compound	symmetry	system	theory	result	measured
RbAlSe2O8	P-3m1	at 16 GPa	r2SCAN	computed smallest direct gap 4.308 eV	-
Pu2O2S	P-3m1, No. 164	-	HSE12s	largest spin moment on one atom 4.425 μB	-
Ni	Fm-3m, No. 225	-1.5% uniaxial strain along [111]	MEAM (force field)	volume 10.8 Å³/atom	unstrained Ni (Fm-3m): volume = 10.94 Å³/atom (diffraction)
PtNi6Au	P4/mmm	-	SOGGA	density of states within about 0.2 eV of the Fermi level 1.592 states/eV per atom; spin polarisation near the Fermi level -72.80 %; largest spin moment on one atom 0.631 μB	-
Y2C3N6	C2/m, No. 12	-	PET-MAD-S 1.6 (machine-learned potential)	energy of formation -1.00 eV/atom	-
Hf3PtSe8	P-3m1, No. 164	-3% biaxial strain in the (0001) plane	HSE06+D3(BJ)	computed band gap 0.64 eV	-
orthorhombic FeS2	-	+2.4% uniaxial strain along [010]	r2SCAN	volume 13.7 Å³/atom	unstrained FeS2 (Pnnm): volume = 13.61 Å³/atom (diffraction)
Cs2WI6	Fm-3m	-	PBEsol	energy of formation -0.92 eV/atom	-
Fe2Ga2Se5	P-3m1, No. 164	on the lattice of Fe2Ga2S5	rVV10	elastic constant C44 20.87 GPa; largest spin moment on one atom 2.452 μB	-
SnZnSe2	I-42d, No. 122	-	LDA	volume 23.6 Å³/atom	-
Zr2Cr2CN3	Imm2, No. 44	spins alternating (001) planes	PBEsol	net moment 0.00 μB/atom	-
RuO2	C2/m, No. 12	+0.5% biaxial strain in the (001) plane	r2SCAN	computed band gap 0.00 eV	unstrained RuO2 (P42/mnm): band gap = 0 eV (a metal, no gap)